Calculated properties

As2Ga3P [C2/c] was studied in PET-OMat-S (machine-learned potential), where its volume equals 18.8 Å³/atom. Co6NiPt [Pmm2] was studied in MACE-MPA-0 (machine-learned potential), where its volume equals 11.6 Å³/atom. Within BLYP, CoN [F-43m] (+1% biaxial strain in the (110) plane) is found to have a volume of 10.1 Å³/atom. CuRuZn2 [Pm-3m] was studied in r2SCAN, where its volume equals 13.0 Å³/atom. chalcopyrite AgAlS2 [I-42d] (+1% biaxial strain in the (100) plane) was studied in r2SCAN, where its volume equals 21.3 Å³/atom. In experiments on unstrained AgAlS2 (I-42d), the volume is 20.80 Å³/atom (diffraction). Within rev-vdW-DF2, Au2H8Sn [P-1] (-0.8% uniaxial strain along [100]) is found to have a volume of 11.3 Å³/atom. BiNY2 [P4/nmm] was studied in PET-MAD-S 1.6 (machine-learned potential), where its volume equals 23.3 Å³/atom. Within SevenNet-l3i5 (machine-learned potential), Hf2O8TiV [Immm] is found to have a volume of 11.6 Å³/atom. Within SOGGA, Br4CdTi2 [C2/m] is found to have a volume of 26.8 Å³/atom. Within HSE06, Cr2Ta5V [I4/mmm] (+4.5% biaxial strain in the (110) plane) is found to have a volume of 16.7 Å³/atom. Within PET-MAD-S 1.6 (machine-learned potential), Cs2HfLi2S4 [C222] is found to have a volume of 28.6 Å³/atom. Cr2N5Nb2Ru [Imm2] was studied in MACE-MPA-0 (machine-learned potential), where its volume equals 9.9 Å³/atom. As2BIn [Cm] was studied in r2SCAN, where its volume equals 20.7 Å³/atom. Within r2SCAN, AuBi4Pd5 [Immm] (at 8 GPa) is found to have a volume of 20.0 Å³/atom. O8Pd4Sr [R-3m] (+3% biaxial strain in the (0001) plane) was studied in PBEsol, where its volume equals 15.1 Å³/atom. AlAuS2 [R3m] was studied in PBEsol, where its volume equals 17.8 Å³/atom. Within HSE06, CuSiZr [P63/mmc] is found to have a volume of 15.7 Å³/atom. NbWMo [C2/m] (at 8 GPa) was studied in SevenNet-0 (machine-learned potential), where its volume equals 16.2 Å³/atom. AlBGa4P6 [P3m1] was studied in HSE06, where its volume equals 18.9 Å³/atom. Within PET-MAD-S 1.6 (machine-learned potential), Ag3I6Rb [Cmmm] is found to have a volume of 38.1 Å³/atom. C4H11NO2 [P21/c] (at 3 GPa) was studied in CHGNet 0.3.0+D3(BJ) (machine-learned potential), where its volume equals 6.2 Å³/atom. When C4H11NO2 (P21/c) at ambient pressure is measured, the volume is 7.95 Å³/atom (200 K, diffraction). Within PBEsol, L12 AlCo3 (+3% biaxial strain in the (001) plane) is found to have a volume of 10.9 Å³/atom. ScTe [P63/mmc] (-0.75% biaxial strain in the (10-10) plane) was studied in r2SCAN, where its volume equals 25.2 Å³/atom. As measured, unstrained ScTe (P63/mmc) has a volume of 24.71 Å³/atom (293 K, diffraction). Within r2SCAN, CoNiCu3 [Cm] is found to have a volume of 11.1 Å³/atom. Within HISS, C2GePb2Sn [I-4m2] is found to have a volume of 21.5 Å³/atom. Within PBEsol, BNi2Pd [Cmcm] (-0.5% biaxial strain in the (001) plane) is found to have a volume of 10.1 Å³/atom. Within r2SCAN, BaO6Rh2Sr [P3m1] (+1.2% biaxial strain in the (0001) plane) is found to have a volume of 14.3 Å³/atom. Within r2SCAN+D3(BJ), C2H6Cl5TaTe [Cmc21] (at 4 GPa) is found to have a volume of 14.6 Å³/atom. In the lab, C2H6Cl5TaTe (Cmc21) at ambient pressure shows a volume of 17.25 Å³/atom (100 K, diffraction). Within r2SCAN+SOC, Ag6AlCd [P4/mmm] is found to have a volume of 17.3 Å³/atom. CdHfMg3O6 [R3m] was studied in PET-OMat-S (machine-learned potential), where its volume equals 13.6 Å³/atom. Within rVV10, Ne [Im-3m] (+3% biaxial strain in the (001) plane) (remark: doubtful: two programs disagree under rVV10) is found to have a volume of 17.0 Å³/atom. O3RuSr [P63mc] was studied in r2SCAN, where its volume equals 13.6 Å³/atom. In the lab, O3RuSr (Pnma) shows a volume of 12.08 Å³/atom (diffraction).